DFT results

We ran DFT-LDA on Ag3HF2 [P-3m1, No. 164] and found that its bulk modulus is 111 GPa.
When montroydite (mercuric oxide) [Pnma, No. 62] (+2% equibiaxial strain in (001), other strain components zero) is calculated with PBEsol+D3(BJ) (remark: doubtful: it relaxed to a cell whose proportions differ from the given one's by over 8%), the lowest optical phonon at the zone centre (negative if imaginary) is 51.58 cm⁻¹.
When CaLaZnSbO6 [Cm, No. 8] is calculated with DFT (PBEsol), the mean electron effective mass is 0.44 m_e.
We ran r2SCAN meta-GGA on ordered SnSe0.6Te0.4 [Immm, No. 71] and found that its formation energy is -0.33 eV/atom.
We ran PET-MAD-S 1.6 (machine-learned potential) on Zn4SnGeO8 [F-43m, No. 216] (remark: without LO-TO splitting) and found that its highest zone-center phonon frequency is 744 cm-1.
We ran DFT-LDA on Ti2S [P63/mmc] and found that its density of states within about 0.2 eV of the Fermi level is 0.667 states/eV per atom.
We ran r2SCAN meta-GGA on Li2Cd2PAs [R3m, No. 160] and found that its hole mass (harmonic mean over directions) is 0.153 m_e.
When TaPt5 [C2/m, No. 12] (biaxially strained by +1.5% in the (001) plane) is calculated with r2SCAN meta-GGA, the lattice constant a is 9.123 Å, the lattice constant b is 3.956 Å, the lattice constant c is 5.565 Å, the density is 20.36 g/cm³, the mean distance to the nearest neighbour is 2.745 Å and the shortest distance from Pt to its first shell of neighbours is 2.727 Å.
When Ti4MoWAl6 [C2/m, No. 12] is calculated with EAM (force field) (remark: without LO-TO splitting), the highest zone-center phonon frequency is 291 cm-1.
We ran DFT (PBEsol) on Pb2Zn3Se3Te2 [R3m, No. 160] (remark: doubtful: the gap is so narrow that the bands may be inverted) and found that its mean electron effective mass is 0.51 m_e.
When Ba2Rh2Zn [R-3m] is calculated with SevenNet-0 (machine-learned potential) (remark: doubtful: it relaxed to a cell whose proportions differ from the given one's by over 8%), the volume is 36.3 Å³/atom.
We ran r2SCAN meta-GGA on IrCuGaAl [Cmme, No. 67] and found that its volume is 13.4 Å³/atom.
We ran DFT (PBEsol) on Nb6AlSn [Pm-3, No. 200] and found that its formation energy is -0.20 eV/atom.
We ran r²SCAN+D3(BJ) on Pt2ZrS3Se3 [P3m1] (at 2 GPa) and found that its volume is 20.1 Å³/atom.
When MgScZr2N [P4/mmm, No. 123] is calculated with PET-MAD-S 1.6 (machine-learned potential) (remark: without LO-TO splitting), the highest zone-center phonon frequency is 533 cm-1.
When Ba2Bi3 [Immm, No. 71] is calculated with DFT (PBEsol), the formation energy is -0.82 eV/atom.
When ZrTi2TaN4 [R3m, No. 160] is calculated with PET-OMAD-S (machine-learned potential) (remark: without LO-TO splitting), the highest zone-center phonon frequency is 590 cm-1.
When magnesium selenide [P4_2/mnm, No. 136] (at a pressure of 1.5 GPa) is calculated with MGGAC, the theoretical smallest direct gap is 4.352 eV. Measurements on MgSe (zinc blende, F-43m) at ambient pressure find a band gap of 4.05 eV (300 K).
We ran HSE06 hybrid DFT on ordered K2S0.5Te0.5 [R-3m, No. 166] and found that its theoretical band gap is 2.78 eV.
We ran DFT (PBEsol) on NbNiCo4 [F-43m] and found that its formation energy is -0.08 eV/atom.
When ZrNb4VN6 [R3, No. 146] is calculated with DFT (PBEsol), the phonon-limited resistivity at 300 K is 33.3 μΩ cm.
We ran MACE-MPA-0 (machine-learned potential) on Ag2CdGeTe4 [I-42m, No. 121] and found that its elastic constant C44 is 15.39 GPa, its Poisson's ratio (Hill average) is 0.353, its longitudinal speed of sound in a polycrystal is 2.961 km/s, its transverse speed of sound in a polycrystal is 1.412 km/s and its elastic Debye temperature is 146.7 K.
When Mo2PdSi3 [Amm2, No. 38] is calculated with r2SCAN meta-GGA, the theoretical band gap is 0.00 eV.
When Ga5P3Se3 [Pmm2] is calculated with MACE-MPA-0 (machine-learned potential), the formation energy is -0.51 eV/atom.
When Cd2Zn2SeTe3 [P3m1, No. 156] is calculated with Stillinger-Weber (force field), the elastic constant C44 is 20.47 GPa, the Poisson's ratio (Hill average) is 0.311, the longitudinal speed of sound in a polycrystal is 3.715 km/s, the transverse speed of sound in a polycrystal is 1.946 km/s and the elastic Debye temperature is 209.9 K.
When ZrRu4Si3 [P4/mmm, No. 123] is calculated with MACE-MPA-0 (machine-learned potential), the elastic constant C44 is 95.68 GPa, the Poisson's ratio (Hill average) is 0.321, the longitudinal speed of sound in a polycrystal is 6.928 km/s, the transverse speed of sound in a polycrystal is 3.560 km/s and the elastic Debye temperature is 495.0 K.
When Cs2SrOsO6 [Fm-3m, No. 225] is calculated with r2SCAN meta-GGA (remark: doubtful), the hole mass (harmonic mean over directions) is 3.905 m_e.
We ran r2SCAN meta-GGA on ScNi2Si2 [I4/mmm] and found that its volume is 13.7 Å³/atom.
We ran optB88-vdW on LiAuTe [F-43m, No. 216] and found that its bulk modulus is 50 GPa.
We ran HISS on AlN [Fm-3m] and found that its volume is 8.1 Å³/atom. When AlN (P63mc) is measured, the volume is 10.43 Å³/atom (diffraction).
We ran DFT (PBEsol) on In2GaP2As [Cm, No. 8] and found that its bulk modulus is 67 GPa.
We ran TM on Ru3ZnAl4 [Pmmm, No. 47] (remark: doubtful: it includes the strain energy of another functional's geometry) and found that its formation energy is -0.57 eV/atom.